Computed values

When Sb4Se3Te3 (C2/m) is calculated with GGA-PBE (remark: doubtful: the gap is so narrow that the bands may be inverted), the hole mass (harmonic mean over directions) is 0.230 m_e. When the (100) surface of ZrPtGe₂ (Pmn2₁) (slab thickness = 8.2 Å) is calculated with GGA-PBE, the work function is 4.1 eV. We ran HSE06@PBE on the (010) surface of InGaN2 (Pmc21) (5.8 Å film) and found that its calculated band gap is 1.8 eV. In the lab, In0.5Ga0.5N (alloy, wurtzite, P63mc) shows a band gap of 1.75 eV (film, 295 K, optical absorption). When Cs₂MgZnF₆ (Fm3̄m) is calculated with PBEsol+U, the volume is 14 Å³ per atom. When Hf₂ZrS₅Se (P3m1) is calculated with MACE-MPA-0+D3(BJ) (machine-learned potential), the elastic constant C44 is 7.32 GPa and the Poisson's ratio (Hill average) is 0.259. When the (11-20) surface of MnFe3 (P-6m2) (3.7 Å film) is calculated with GGA-PBEsol (remark: doubtful), the density of states within about 0.2 eV of the Fermi level is 1.738 states/eV per atom. When ordered Sn₀.₅Ge₀.₅O₂ (Cmmm) is calculated with DFT-LDA, the volume is 10 Å³ per atom. We ran GGA-PBEsol on a neutral H interstitial in MoIr (R-3m) (32-atom cell) and found that its density of states within about 0.4 eV of the Fermi level is 0.803 states/eV per atom. When the (100) surface of α-MoGe₂ (slab thickness = 6.3 Å) is calculated with GGA-PBEsol, the surface energy is 2.0 J/m². When the (0001) surface of hexagonal K₃Sb (slab thickness = 5.3 Å) is calculated with HSE06@PBE, the calculated band gap is 1.0 eV. In the lab, K3Sb (hexagonal, P63/mmc) shows a band gap of 1.1 eV (n-type photocathode). When the (11-20) surface of LiGaAsI (R3m) (12.4 Å film) is calculated with MACE-MPA-0 (machine-learned potential), the surface energy is 0.3 J/m². We ran SCAN on GeFe2O4 (Fd-3m) and found that its net moment is 1.1 μB per atom. When ZrSiO₄ (P2) is calculated with r²SCAN, the volume is 17 Å³ per atom. Experiment gives ZrSiO4 (I41/amd) a volume of 10.91 Å³/atom (diffraction). We ran r²SCAN on CuBiOTe (P4/nmm) (remark: doubtful: it includes the strain energy of another functional's geometry) and found that its energy of formation is -0.6 eV per atom. When Ta₂MoReS₄Te₄ (Pm) is calculated with PBE+D3(BJ) (remark: doubtful), the density of states within about 0.4 eV of the Fermi level is 0.273 states/eV per atom. When a neutral Hf-on-Cu antisite in MoSi2-type Hf2Cu (I4/mmm) (under -0.8% of biaxial strain in the (001) plane, 27-atom cell) is calculated with DFT-LDA, the density of states within about 0.4 eV of the Fermi level is 0.787 states/eV per atom. We ran GGA-PBE on ordered Ga₀.₇₅Al₀.₂₅N (Pm) and found that its shear modulus (Hill average) is 107.7 GPa, its Young's modulus (Hill average) is 268.8 GPa, its Poisson's ratio (Hill average) is 0.248, its Vickers hardness (empirical estimate) is 16.26 GPa, its longitudinal speed of sound in a polycrystal is 7.800 km/s and its transverse speed of sound in a polycrystal is 4.514 km/s. We ran HSE06+D3(BJ) on the (110) surface of chalcopyrite CuGaSe2 (I-42d) (3.9 Å film) and found that its electron affinity is 3.3 eV. Measurements on CuGaSe2 (I-42d) find an electron affinity of 4 eV. When a sheet of ordered Sb₂S₁.₅Se₁.₅ is calculated with rVV10, the ionization potential is 5.3 eV. When Cs₂AgBi (Cmcm) is calculated with GGA-PBEsol, the energy of formation is -0.4 eV per atom. When P substituting for S (site 1 of 3) in W4Se5S3 (Cm) (1 in 6) is calculated with PBE+D3(BJ), the lattice constant a is 25.41 Å, the lattice constant b is 3.243 Å, the lattice constant c is 5.606 Å, the mean distance from the doped site to its 3 nearest neighbours is 2.406 Å and the change in volume per atom is -0.682 %. We ran GGA-PBE on a substitutional Cu impurity at the Ru site (CuRu) in LaRu₂Al₂B (P4/mmm) (substituted fraction x = 1/8) and found that its lattice constant a is 4.219 Å, its lattice constant c is 5.690 Å, its mean distance from the doped site to its 2 nearest neighbours is 2.095 Å and its change in volume per atom is -0.126 %. When HfZr₇C₂N₆ (Pm) is calculated with r²SCAN, the density is 7.829 g/cm³, the mean distance to the nearest neighbour is 2.281 Å, the lattice constant a is 5.653 Å, the lattice constant b is 3.262 Å, the lattice constant c is 10.81 Å and the β of the conventional cell is 100.1 °. We ran GGA-PBE on the (112̄0) surface of KBiS₂ (R3̄m) (slab thickness = 6.2 Å) and found that its surface energy is 0.5 J/m².